compound; symmetry; experiment; theory; remark; net moment [μB/atom]
L10 iron platinum; P4/mmm; net moment = 1.7 μB/atom; revPBE+D3; in its own antiferromagnetic order; 0.00
iseite (Mn2Mo3O8); -; -; r²SCANh; -; 0.00